With r2SCAN, we obtain for In<sub>3</sub>Se<sub>2</sub>S<sub>2</sub> (C2/m, No. 12) (-1.5% biaxial strain parallel to (001)) a longest In bond length in the first coordination shell of 2.829 Å and a strain component in the direction normal to (001) of 1.059 %.
With r2SCAN, we obtain for BAl2P3 (Immm) (remark: without LO-TO splitting) a highest optical phonon frequency at Γ of 358 1/cm.
With HSEsol, we obtain for RhSrGeSi<sub>2</sub> (I4mm, No. 107) (remark: without LO-TO splitting) a highest optical phonon frequency at Γ of 357 1/cm.
With r2SCAN, we obtain for ordered Ge<sub>0.25</sub>Si<sub>0.75</sub> (P-6m2, No. 187) (-1% biaxial strain parallel to (0001)) a strain component in the direction normal to (0001) of 0.297 %.
Calculations on YRbSTe (R3m, No. 160) with PET-MAD-S 1.6 (machine-learned potential) yield a c<sub>44</sub> of 24.31 GPa, a Poisson's ratio from the Hill-averaged bulk and shear moduli of 0.240, a longitudinal wave speed c<sub>L</sub> in a polycrystal of 4.094 km s⁻¹, a v<sub>t</sub> (polycrystal) of 2.396 km s⁻¹ and a Debye characteristic temperature from elastic data of 249.0 K.
With PBEsol+DMFT, we obtain for Al<sub>3</sub>RuHf<sub>2</sub> (R-3m, No. 166) a maximum long-time d-shell magnetic moment in the paramagnetic phase of 0.077 μB, a max. instantaneous d moment of 1.468 μB and a quasiparticle mass enhancement factor m*/m<sub>b</sub> of 1.031.
With PBEsol, we obtain for ordered Sn<sub>0.4</sub>Ge<sub>0.2</sub>Si<sub>0.4</sub> (R-3m, No. 166) (-0.8% biaxial strain parallel to (0001)) a lowest q = 0 optical phonon frequency ν<sub>opt</sub> (minus sign if imaginary) of 28.87 1/cm.
Calculations on Mg4Bi2AsPO12 (Amm2) (at 1.5 GPa) with r2SCAN yield an average volume per atom of 12.5 Å³ per atom.
With SevenNet-l3i5 (machine-learned potential), we obtain for Ga<sub>2</sub>In<sub>2</sub>AsP<sub>2</sub>Sb (P2, No. 3) (at a pressure of 1.5 GPa) (remark: without LO-TO splitting) a highest optical phonon frequency at Γ of 318 1/cm.
Calculations on double perovskite strontium aluminum niobate (+3% biaxial strain parallel to (111)) with PET-OMAD-S (machine-learned potential) yield an average volume per atom of 12.2 Å³ per atom.
With r2SCAN, we obtain for Zr<sub>2</sub>Se (P6<sub>3</sub>/mmc, No. 194) a density of states N(E) averaged over approximately E<sub>F</sub> ± 0.2 eV of 0.513 states/eV per atom.
Calculations on PtRh<sub>2</sub>Ru<sub>3</sub> (P3m1, No. 156) with HSE06 yield an average volume per atom of 13.6 Å³ per atom.
With HSE06, we obtain for GaPt<sub>2</sub>Mn (Fm-3m, No. 225) a lowest q = 0 optical phonon frequency ν<sub>opt</sub> (minus sign if imaginary) of 80.81 1/cm.
With r2SCAN, we obtain for CuAgSr<sub>2</sub> (R3m, No. 160) a mass density of 4.234 g/cm^3, a mean nearest-neighbor separation of 2.937 Å, a unit cell dimension a of 4.504 Å, a length of lattice vector c of 23.22 Å and an average of the 3 shortest interatomic distances from the Ag site of 2.601 Å.
Calculations on cubic BaF2 (Fm-3m) (+0.8% biaxial strain in the (110) plane) with PET-OMat-S (machine-learned potential) yield an average volume per atom of 20.9 Å³ per atom. When unstrained BaF2 (Fm-3m) is measured, the volume is 19.86 Å³/atom (diffraction).
With PBEsol, we obtain for Cd<sub>2</sub>GeSiAs<sub>4</sub> (I-4, No. 82) (at a pressure of 6 GPa) an average volume per atom of 22.5 Å³ per atom.
Calculations on TiSi<sub>5</sub>Mo<sub>2</sub>Ru<sub>4</sub> (I4/mmm, No. 139) with r2SCAN yield an average volume per atom of 13.1 Å³ per atom.
With CHGNet 0.3.0 (machine-learned potential), we obtain for CoGe<sub>2</sub> (cobalt digermanide) (Cmce, No. 64) (+1.8% shear deformation between [001] and [100]) a ΔE vs. the undeformed cell of -0.020 meV per atom and a shear stress of -0.102 GPa.
Calculations on ordered Mg<sub>0.5</sub>Zn<sub>0.5</sub>Te (Pmc2<sub>1</sub>, No. 26) with r2SCAN yield a lowest q = 0 optical phonon frequency ν<sub>opt</sub> (minus sign if imaginary) of 39.75 1/cm, a directionally averaged lattice thermal conductivity κ<sub>L</sub> at 300 K of 10.07 W/m·K and an average κ<sub>L</sub> at 300 K (isotopically pure) of 10.43 W/m·K.
With MACE-MPA-0 (machine-learned potential), we obtain for InSi<sub>2</sub> (R-3m, No. 166) a lowest q = 0 optical phonon frequency ν<sub>opt</sub> (minus sign if imaginary) of 34.57 1/cm.
Calculations on Ga<sub>2</sub>Na<sub>2</sub>Se<sub>3</sub>Te (C2, No. 5) with HSE06 yield a mass density of 4.011 g/cm^3, a mean nearest-neighbor separation of 2.556 Å, a unit cell dimension a of 11.91 Å, a unit-cell edge length b of 6.653 Å, a length of lattice vector c of 6.801 Å and a conventional-cell β of 122.3 °.
With r2SCAN, we obtain for CdCaO<sub>2</sub> (Pnma, No. 62) a m<sub>e</sub>* of 0.30 mₑ.
With PBEsol, we obtain for TiTaNb2N4 (P4mm) a c<sub>33</sub> of 558.3 GPa, a c<sub>44</sub> of 111.2 GPa, a Poisson's ratio from the Hill-averaged bulk and shear moduli of 0.295, a longitudinal wave speed c<sub>L</sub> in a polycrystal of 7.511 km s⁻¹, a v<sub>t</sub> (polycrystal) of 4.049 km s⁻¹ and a Debye characteristic temperature from elastic data of 619.9 K.
With HSEsol, we obtain for WGe (P2<sub>1</sub>3, No. 198) a lowest q = 0 optical phonon frequency ν<sub>opt</sub> (minus sign if imaginary) of 57.58 1/cm.